First-principles data

MgZnO2 (R-3m) by PBE+D3(BJ) => computed widest gap in the density of states around E_F 2.097 eV, computed HOMO-LUMO gap 2.097 eV [expt.: MgZnO2 (alloy, P63mc): band gap 4.5 eV (film)]
Li2HfWO6 (R3), neutral Li vacancy (3-fold site), 40-atom cell by GGA-PBE => computed widest gap in the density of states around E_F 2.823 eV, computed HOMO-LUMO gap 0.000 eV
Pb2HfTiO6 (P4mm), point defect V_{Ti}×, cell size N_atoms = 40 by HSE => computed widest gap in the density of states around E_F 2.384 eV, computed HOMO-LUMO gap 1.099 eV, total spin magnetic moment of the cell 2 μ_B, maximum local spin moment 0.619 μ_B
Mg2Sn3O8 (P63mc), point defect Au_{Mg} (6-fold site), 1 of 4 replaced by HSE => computed widest gap in the density of states around E_F 0.933 eV, computed HOMO-LUMO gap 0.000 eV, total spin magnetic moment of the cell 1.008 μ_B, maximum local spin moment 0.550 μ_B
GeSb2S2Te2 (R3m) by HSE => computed widest gap in the density of states around E_F 0.974 eV, computed HOMO-LUMO gap 0.974 eV
caesium calcium hydride (CsCaH3) (R-3m), -1% biaxial strain in the (111) plane, indexed on the ordered cell by HSE => computed widest gap in the density of states around E_F 4.146 eV, computed HOMO-LUMO gap 4.146 eV
chalcopyrite AgAlS2 (I-42d) by HSE06@PBE => computed widest gap in the density of states around E_F 3.038 eV, computed HOMO-LUMO gap 3.038 eV [expt.: band gap 3.13 eV (single crystal, room-temperature gap)]
Ge2Si (C2/m), point defect Ge_{Si}× (next to 2 Ge and 2 Si), cell size N_atoms = 36 by GGA-PBE => computed widest gap in the density of states around E_F 0.248 eV, computed HOMO-LUMO gap 0.248 eV